Calculated properties

Mg3Se2S [Cc] | the RPA on formation and cohesion (on r2SCAN's orbitals) | RPA cohesive energy 3.51 eV per atom | E_f (RPA) -1.58 eV per atom
Pt11In5 [P2/m] | the RPA on formation and cohesion (on r2SCAN's orbitals) | RPA cohesive energy 5.09 eV per atom
Ba4Cd [I4/mmm] | the RPA on formation and cohesion (on r2SCAN's orbitals) | RPA cohesive energy 1.74 eV per atom | E_f (RPA) -0.105 eV per atom
Ir6Ga3Sn2B2 [P-62m] | the RPA on formation and cohesion (on r2SCAN's orbitals) | RPA cohesive energy 5.74 eV per atom
PbMnF6 [Fm-3m] | the RPA on formation and cohesion (on r2SCAN's orbitals) | RPA cohesive energy 3.63 eV per atom
SiTe [Cmc21] | the RPA on formation and cohesion (on r2SCAN's orbitals) | RPA cohesive energy 3.39 eV per atom | E_f (RPA) -0.04 eV per atom
Zr2Co2Zn [Immm] | the RPA on formation and cohesion (on r2SCAN's orbitals) | RPA cohesive energy 4.58 eV per atom
Pd3S8 [R-3] | the RPA on formation and cohesion (on r2SCAN's orbitals) | RPA cohesive energy 3.13 eV per atom | E_f (RPA) -0.17 eV per atom
ZrNb3C4 [R-3m] | the RPA on formation and cohesion (on r2SCAN's orbitals) | RPA cohesive energy 7.67 eV per atom
Na2Mg(SO4)2 [P-3] | the RPA on formation and cohesion (on r2SCAN's orbitals) | RPA cohesive energy 4.24 eV per atom | E_f (RPA) -2.05 eV per atom
Hf2ZrO [Cc] | the RPA on formation and cohesion (on r2SCAN's orbitals) | RPA cohesive energy 6.71 eV per atom
Sr2Nb2O7 [Cmcm] | the RPA on formation and cohesion (on r2SCAN's orbitals) | RPA cohesive energy 6.24 eV per atom | E_f (RPA) -3.13 eV per atom
Ag2HfS3 [Cmce] | the RPA on formation and cohesion (on r2SCAN's orbitals) | RPA cohesive energy 4.24 eV per atom | E_f (RPA) -0.90 eV per atom
antiperovskite Ca3SbN | the RPA on formation and cohesion (on r2SCAN's orbitals) | RPA cohesive energy 3.63 eV per atom | E_f (RPA) -1.20 eV per atom
orthorhombic NaClO4 [Cmcm] | the RPA on formation and cohesion (on r2SCAN's orbitals) | RPA cohesive energy 2.57 eV per atom | E_f (RPA) -0.57 eV per atom [measured: cohesive energy 2.818 eV per atom, formation enthalpy -383.3 kJ/mol, or -0.6621 eV/atom (298.15 K, evaluated thermochemical table)]
Fe2IrSi [F-43m] | the RPA on formation and cohesion (on r2SCAN's orbitals) | RPA cohesive energy 5.36 eV per atom | E_f (RPA) -0.325 eV per atom
monticellite (CaMgSiO4) | the RPA on formation and cohesion (on r2SCAN's orbitals) | RPA cohesive energy 5.73 eV per atom | E_f (RPA) -3.27 eV per atom [measured: formation enthalpy -2262.7 kJ/mol (monticellite, 298.15 K)]
Fe4CoGa [P4/mmm] | the RPA on formation and cohesion (on r2SCAN's orbitals) | RPA cohesive energy 4.06 eV per atom
Sr2TeF2 [I4/mmm] | the RPA on formation and cohesion (on r2SCAN's orbitals) | RPA cohesive energy 4.66 eV per atom | E_f (RPA) -3.31 eV per atom
TaNb5C6 [C2/m] | the RPA on formation and cohesion (on r2SCAN's orbitals) | RPA cohesive energy 7.81 eV per atom | E_f (RPA) -0.68 eV per atom
HfRh6Ge3P [P-6m2] | the RPA on formation and cohesion (on r2SCAN's orbitals) | RPA cohesive energy 5.67 eV per atom | E_f (RPA) -0.66 eV per atom
MgGa2SnN4 [I-42m] | the RPA on formation and cohesion (on r2SCAN's orbitals) | RPA cohesive energy 4.17 eV per atom
FeB-type TiSi [Pnma] | the RPA on formation and cohesion (on r2SCAN's orbitals) | RPA cohesive energy 5.22 eV per atom
CaGe [Cmcm] | the RPA on formation and cohesion (on r2SCAN's orbitals) | RPA cohesive energy 3.36 eV per atom | E_f (RPA) -0.649 eV per atom